MgCo4O5 (I-4m2); GGA-PBEsol; density: 5.176 g cm⁻³; average distance from each atom to its closest neighbor: 1.914 Å; a-axis lattice constant: 3.209 Å; c-axis length: 21.18 Å; mean distance d_avg of the 4 nearest atoms from the Co site: 1.913 Å
TaGeSi (Fdd2); r²SCAN; density: 10.09 g cm⁻³; average distance from each atom to its closest neighbor: 2.560 Å; a-axis lattice constant: 4.865 Å; lattice parameter b: 8.671 Å; c-axis length: 8.788 Å; mean distance d_avg of the 10 nearest atoms from the Ta site: 2.776 Å
CuMn4AlSe8 (F-43m); GGA-PBE; density: 5.232 g cm⁻³; average distance from each atom to its closest neighbor: 2.459 Å; a-axis lattice constant: 10.61 Å; mean distance d_avg of the 6 nearest atoms from the Mn site: 2.583 Å
ReNi2Zn (Pmmm); GGA-PBE; density: 12.15 g cm⁻³; average distance from each atom to its closest neighbor: 2.556 Å; a-axis lattice constant: 2.596 Å; lattice parameter b: 3.700 Å; c-axis length: 5.251 Å; mean distance d_avg of the 12 nearest atoms from the Re site: 2.595 Å
ordered InAl0.75Ga0.25Se3 (R3); GGA-PBE; density: 5.418 g cm⁻³; average distance from each atom to its closest neighbor: 2.589 Å; a-axis lattice constant: 6.757 Å; c-axis length: 36.22 Å; mean distance d_avg of the 4 nearest atoms from the Se site: 2.706 Å
CuBr2 (P-3m1); rev-vdW-DF2; density: 5.322 g cm⁻³; average distance from each atom to its closest neighbor: 2.579 Å; a-axis lattice constant: 3.699 Å; c-axis length: 5.879 Å; mean distance d_avg of the 6 nearest atoms from the Cu site: 2.579 Å; vs observed: CuBr2 (C2/m): density 4.72 g/cm³ (298 K)
A15 Zr3Sn; GGA-PBEsol; density: 7.542 g cm⁻³; average distance from each atom to its closest neighbor: 2.867 Å; a-axis lattice constant: 5.570 Å; mean distance d_avg of the 12 nearest atoms from the Sn site: 3.114 Å; vs observed: a = 5.634 Å (beta-W type, Guinier X-ray diffraction)
HAlO2 (Pmn21); PBE+D3(BJ); density: 3.517 g cm⁻³; average distance from each atom to its closest neighbor: 1.361 Å; a-axis lattice constant: 2.844 Å; lattice parameter b: 4.216 Å; c-axis length: 4.724 Å; d_min(Al–any atom): 1.878 Å; vs observed: density 3.533 g/cm³ (δ), a = 2.832, b = 4.224, c = 4.713 Å (diffraction, on the paper's own axes)
FeSi-type OsSi (P213); GGA-PBEsol; density: 13.59 g cm⁻³; average distance from each atom to its closest neighbor: 2.381 Å; a-axis lattice constant: 4.744 Å; mean distance d_avg of the 13 nearest atoms from the Os site: 2.714 Å; vs observed: density 13.71 g/cm³ (FeSi type), a = 4.729 Å
TiTaSeTe3 (P3m1); rev-vdW-DF2; density: 7.373 g cm⁻³; average distance from each atom to its closest neighbor: 2.725 Å; a-axis lattice constant: 3.643 Å; c-axis length: 13.53 Å; mean distance d_avg of the 6 nearest atoms from the Ti site: 2.693 Å
CaAsTe3 (R-3); PBE+D3(BJ); density: 5.067 g cm⁻³; average distance from each atom to its closest neighbor: 2.684 Å; a-axis lattice constant: 7.298 Å; c-axis length: 21.22 Å; mean distance d_avg of the 3 nearest atoms from the As site: 2.557 Å
MnCr2CoB2 (Cm); GGA-PBEsol; density: 7.606 g cm⁻³; average distance from each atom to its closest neighbor: 2.113 Å; a-axis lattice constant: 7.082 Å; lattice parameter b: 4.113 Å; c-axis length: 5.041 Å; β (conventional cell): 134.6 degrees